DFT results

Task: estimate the PET-OMAD-S (machine-learned potential) result for Ca2MgS3 (space group P-3m1).
Answer: frequency of the lowest Γ-point optical mode (negative values denote imaginary frequencies) 126.6 1/cm, mean phonon thermal conductivity κ_ph at a temperature of 300 K 10.57 W/m-K, lattice thermal conductivity κ_⊥ (normal to c) at 300 K 10.12 W/m-K, c-axis lattice thermal conductivity at 300 K 11.46 W/m-K and isotopically pure lattice thermal conductivity κ_pure at 300 K, averaged over x, y and z 10.95 W/m-K

Task: estimate the PET-MAD-S 1.6+D3(BJ) (machine-learned potential) result for Ba2CN2Br2 (space group C2/m).
Answer: frequency of the lowest Γ-point optical mode (negative values denote imaginary frequencies) 59.90 1/cm

Task: estimate the DFT (r2SCAN) result for RuRhGa2 (space group P4/mmm).
Answer: ΔH_f -0.58 eV/atom

Task: estimate the hybrid DFT (HSE06) result for Al2CO (space group P-4m2).
Answer: computed band gap E_g 1.94 eV

Task: estimate the PET-MAD-S 1.6+D3(BJ) (machine-learned potential) result for Au2BrI (space group P-421m).
Answer: frequency of the lowest Γ-point optical mode (negative values denote imaginary frequencies) 21.58 1/cm

Task: estimate the DFT-PBEsol result for Mg5ZnS2Se2Te2 (space group P1) (remark: without LO-TO splitting).
Answer: top zone-centre optical mode 335 1/cm

Q: What does MS1 give for Al5PAs4 (space group I-4m2)?
A: The hole effective mass m_h* harmonically averaged over directions is 0.299 m_e.

Q: What does PBEsol+DMFT give for YPd2As2 (space group P-3m1)?
A: The computed band gap E_g is 0.00 eV.

Q: What does hybrid DFT (HSE06) give for AuPd2In3 (space group P4/mmm)?
A: The average volume per atom is 18.2 Å³/atom.

Q: What does PET-OMAD-S (machine-learned potential) give for rutile tin dioxide?
A: The average volume per atom is 12.2 Å³/atom.
As measured, it has a volume of 11.92 Å³/atom (diffraction).

Task: estimate the rVV10 result for Co2CrSe4 (cobalt chromium selenide) (space group P-42m) (on the lattice of Co2CrS4).
Answer: density of states within about 0.2 eV of the Fermi energy 0.832 states/eV per atom, spin polarisation near the Fermi level 39.01 % and largest on-site spin moment 0.695 μ_B

Task: estimate the rev-vdW-DF2 result for COSe (space group R3m).
Answer: average volume per atom 22.8 Å³/atom

Task: estimate the LAK result for Hf2ZrTaSe2Te6 (space group P1) (remark: doubtful: it includes the strain energy of another functional's geometry).
Answer: ΔH_f -0.83 eV/atom

Q: What does DFT-PBEsol give for InSb (space group P42/mnm)?
A: The lattice parameter along the a axis is 7.968 Å, the c lattice constant is 4.624 Å, the density is 5.353 g/cm³ and the mean nearest-neighbour distance is 2.812 Å.
When InSb (F-43m) is measured, the density is 5.77 g/cm³ (300 K).

Q: What does B3LYP give for HgInPSe (space group R3m)?
A: The computed band gap E_g is 0.66 eV.

Q: What does PET-OMat-S (machine-learned potential) give for Ga3P2As (space group I-4m2) (-1% biaxial strain in the (001) plane)?
A: The frequency of the lowest Γ-point optical mode (negative values denote imaginary frequencies) is 79.56 1/cm.

Task: estimate the MS0 result for Mg5Se3Te2 (space group Imm2).
Answer: ΔH_f -1.21 eV/atom

Q: What does AM05 give for rocksaline MgMoN2 (+2% uniaxial strain along [0001])?
A: The frequency of the lowest Γ-point optical mode (negative values denote imaginary frequencies) is 115.7 1/cm, the one-third of the trace of the high-frequency dielectric tensor is 11.22 and the polarization-averaged long-wavelength refractive index is 3.349.

Q: What does MACE-MPA-0 (machine-learned potential) give for orthorhombic tridymite (silica) (space group C2221) (-3% uniaxial strain along [001])?
A: The average volume per atom is 15.3 Å³/atom.
Experiment gives unstrained SiO2 (C2221) a volume of 15.08 Å³/atom (diffraction).

Q: What does r2SCAN+D3(BJ) give for AlInSi2S6 (space group Cm) (-1.2% uniaxial strain along [100])?
A: The computed minimum direct band gap is 1.955 eV.

Task: estimate the TASK result for KScMnCl6 (potassium scandium manganese chloride) (space group P312).
Answer: net magnetization 0.56 μB per atom

Q: What does DFT-PBEsol give for Cs2MgGeCl6 (space group Fm-3m) (remark: without LO-TO splitting)?
A: The top zone-centre optical mode is 269 1/cm.

Task: estimate the PET-OMat-S (machine-learned potential) result for the Ta-Pt compound Ta4Pt (space group R-3m).
Answer: frequency of the lowest Γ-point optical mode (negative values denote imaginary frequencies) 97.63 1/cm

Q: What does DFT (r2SCAN) give for the Ca-Pt-Rh compound Ca2Pt3Rh (space group R-3m)?
A: The average volume per atom is 18.3 Å³/atom.

Task: estimate the r2SCAN0 result for YTiBr2Cl4 (space group P1).
Answer: net magnetization 0.12 μB per atom

Q: What does SevenNet-0 (machine-learned potential) give for In2GaTe2Se (space group P-3m1)?
A: The ΔH_f is -0.32 eV/atom.

Q: What does DFT (LDA) give for L11 PdAg (space group R-3m)?
A: The average volume per atom is 15.2 Å³/atom.

Q: What does DFT-PBEsol give for Y2ScInN4 (yttrium scandium indium nitride) (space group Cmmm) (-1.2% biaxial strain in the (001) plane) (remark: doubtful)?
A: The static ε_r is 83.2.

Task: estimate the hybrid DFT (HSE06) result for the Pt-Ag-Zn compound Pt2Ag2Zn (space group I4/mmm).
Answer: average volume per atom 15.7 Å³/atom

Task: estimate the SevenNet-l3i5 (machine-learned potential) result for CuZnGe (copper zinc germanide) (space group F-43m).
Answer: average volume per atom 16.5 Å³/atom

Task: estimate the MACE-MPA-0 (machine-learned potential) result for the Zr-Ni-Cu compound Zr4NiCu (space group Cmmm).
Answer: frequency of the lowest Γ-point optical mode (negative values denote imaginary frequencies) 20.35 1/cm

Task: estimate the HISS+SOC result for Be2PbZnTe4 (beryllium lead zinc telluride) (space group P3m1).
Answer: computed minimum direct band gap 1.377 eV